Calculated properties

## Cs3B2I9 (P-3m1, #164)
r2SCAN+rVV10 results
theoretical energy band gap: 0.00 eV

## NaLaSiSe4 (Ama2, #40)
HSE06 results
theoretical energy band gap: 2.79 eV

## Ga4SbAs3 (Pmc21)
HSE06 results
theoretical energy band gap: 1.09 eV
measured: GaAs0.75Sb0.25 (alloy, F-43m): band gap 1.08 eV (film, 300 K, photoemission)

## CsPt2Ga (R-3m)
PBE results
theoretical energy band gap: 0.00 eV

## HfZr2Ga5Bi2 (I4/mmm)
r2SCAN results
theoretical energy band gap: 0.00 eV

## Na3VO4 (Pnma)
HSE06 results
theoretical energy band gap: 5.31 eV

## dimanganese boride (Mn2B) (I4/mcm, #140), spin-unpolarized
PBE results
theoretical energy band gap: 0.00 eV
measured: Mn2B (phase not stated): band gap 0 eV (a metal, no gap)

## TmAsS (Pnma)
r2SCAN results
remark: 4f levels left out
theoretical energy band gap: 0.00 eV

## stannous tungstate (SnWO4) (P213, #198)
HSE06 results
theoretical energy band gap: 4.72 eV
measured: band gap 2.6 eV (β, cubic)

## Pd4Se (Cmcm, #63)
r2SCAN results
theoretical energy band gap: 0.00 eV
measured: Pd4Se (P-421c): band gap 0 eV (a metal, no gap)

## Zn2TaN3 (P-3m1, #164)
HSE06+D3 results
theoretical energy band gap: 0.72 eV
measured: Zn2TaN3 (alloy, P63mc): band gap 2.4 eV (film, UV-Vis absorption)

## wolframite-type magnesium molybdate (P2/c, #13)
HSE06 results
theoretical energy band gap: 3.95 eV
measured: MgMoO4 (C2/m): optical gap 4.97 eV (the energy at which the edge's Urbach tails converge, from 100 to 500 K, by optical absorption, on a single crystal)

## Ca2BiI (I41/amd, #141)
r2SCAN+rVV10 results
theoretical energy band gap: 1.28 eV

## ZnAl2Sb2I2 (P-4m2, #115)
HSE06 results
theoretical energy band gap: 1.20 eV

## sodium tantalum oxide (NaTaO3) (R-3, #148)
DD-r2SCANH with spin-orbit coupling results
theoretical energy band gap: 7.76 eV
measured: NaTaO3 (orthorhombic, Pnma): band gap 4.1 eV (direct)

## Rb2CuHS2 (P21/m, #11)
HSE06 results
theoretical energy band gap: 2.75 eV

## Ca2BeH6 (Fm-3m, #225)
r2SCAN results
theoretical energy band gap: 1.71 eV

## Zr3N3Br2Cl (C2/m, #12)
r2SCAN+rVV10 results
theoretical energy band gap: 1.81 eV

## BaPoO3 (Pna21, #33)
HSE06 results
theoretical energy band gap: 2.27 eV

## neptunium diboride (NpB2) (P6/mmm, #191)
PBE results
theoretical energy band gap: 0.00 eV

## Ac2IF5 (P-3m1, #164)
GW (G0W0 from r2SCAN) results
theoretical energy band gap: 6.78 eV

## GaAlS3 (Cc, #9)
HSE06+D3 results
theoretical energy band gap: 3.54 eV

## GaSbO4 (P-421m)
DD-r2SCANH with spin-orbit coupling results
theoretical energy band gap: 3.68 eV

## BaAu2SnS4 (I222, #23)
HSE06 results
theoretical energy band gap: 1.51 eV

## thallous fluoride (TlF) (P213, #198)
HSE06 results
theoretical energy band gap: 3.76 eV

## Sr4Y6Pt7Si3 (Amm2, #38), spin-unpolarized
r2SCAN+rVV10 results
theoretical energy band gap: 0.00 eV

## Sc4C2PI (R3m, #160)
r2SCAN+rVV10 results
theoretical energy band gap: 0.33 eV

## KNaO2 (P63/mmc, #194)
HSE06 results
theoretical energy band gap: 3.59 eV

## Ni3RhSb8 (P2/m)
r2SCAN results
theoretical energy band gap: 0.00 eV

## zinc hexathiohypodiphosphate (Zn2P2S6) (C2/m, #12)
HSE06+D3 results
theoretical energy band gap: 3.30 eV
measured: optical gap 3.4 eV

## K2TiTeO6 (Fm-3m, #225)
HSE06 results
theoretical energy band gap: 3.08 eV

## LaCuSe2 (P21/c, #14)
HSE06 results
theoretical energy band gap: 1.74 eV